When Au₂Sn₃ (0001) (P6₃/mmc, no. 194) (6.6 Å film) is calculated with PET-MAD-S 1.6 (machine-learned potential), the surface energy σ is 0.6 J m-2. When a neutral Zn vacancy (site 2 of 2) in Mg3HgZn2Te6 (P3m1) (36-atom cell, from the pure elements) is calculated with PET-OMat-S (machine-learned potential), the ΔE_f is 2.3 eV. We ran PBEsol on ScTiIrNi (F-43m) and found that its compression modulus is 176 GPa. Measurements on CuGaO2 (R-3m) find a band gap of 2.55 eV (powder, optical absorption). We ran DD-RSH-CAM on delafossite copper gallium oxide and found that its theoretical largest energy gap near the Fermi level is 3.074 eV and its theoretical ε(lowest unoccupied) − ε(highest occupied) is 3.074 eV. As measured, Au (Fm-3m) has a mean surface energy of 1.4 J/m² (solid-vapor). When the (0001) surface of Au (R-3m) (21.4 Å film) is calculated with rev-vdW-DF2 (remark: doubtful: it includes the strain energy of another functional's geometry), the surface energy σ is 1.1 J m-2. We ran PBEsol on a neutral Fe-site vacancy (V_{Fe}) (site 4 of 4) in Fe₁₅Ni (Pm-3m, no. 221) (32-atom cell) and found that its electronic DOS in a window of about ±0.4 eV centered on the Fermi energy is 1.055 states/eV per atom, its electron spin polarization in an energy window around E_F is 10.74 % and its largest on-site spin moment is 2.371 μ_B. We ran HSE06 on ZrTi2Nb6 (C2/m) and found that its theoretical VBM–CBM gap is 0.0 eV. We ran mTASK on the (110) surface plane of cotunnite (lead(II) chloride) (Pnma, no. 62) (3.6 Å film) and found that its ionisation energy is 6.9 eV. When Cd₄AlZn₇S₁₂ (Cm, no. 8) (close pair) is calculated with HSE06 (remark: doubtful: it includes the strain energy of another functional's geometry), the pairwise interaction energy ΔE_int (positive = repulsive) is 0.344 eV. We ran PBEsol+DMFT on Al at the Ga position (Al_{Ga}) in MnGaGe (P4/nmm, no. 129) (1 in 8) and found that its largest long-lived d-shell local moment in the paramagnetic state is 2.246 μ_B and its max. d-shell μ_inst is 2.785 μ_B. We ran r2SCAN+D3(BJ) on In₂Sb₄S₈ClF (Cm, no. 8) and found that its D_calc is 4.476 g cm⁻³, its mean NN distance is 2.487 angstrom, its lattice parameter a is 19.85 angstrom, its unit-cell parameter b is 3.806 angstrom, its lattice parameter c is 11.43 angstrom and its ∠(a, c) of the conventional cell is 118.0 °. When La₂PdO₂ (I4/mmm, no. 139) is calculated with PBEsol, the volume per atom is 20 Å³/atom. When chromium tetraphosphide (C2/c, no. 15) is calculated with PBEsol+DMFT, the largest long-lived d-shell local moment in the paramagnetic state is 0.181 μ_B, the max. d-shell μ_inst is 1.832 μ_B and the mass enhancement m*/m is 1.230. When SrCa₃Ru₂Ga₂ (Cm, no. 8) is calculated with HSE06, the theoretical VBM–CBM gap is 0.0 eV. When Ag at the Ni position (Ag_{Ni}) in VNiP (P-62m, no. 189) (1 in 9) is calculated with OFR2 (remark: doubtful: it includes the strain energy of another functional's geometry), the substitution energy is 3.0 eV. When an ultrathin sheet of ordered Sn₀.₆Ge₀.₄Se₂ (C2/m, no. 12) (1 layer) is calculated with PBEsol+D3(BJ), the ionisation energy is 5.7 eV.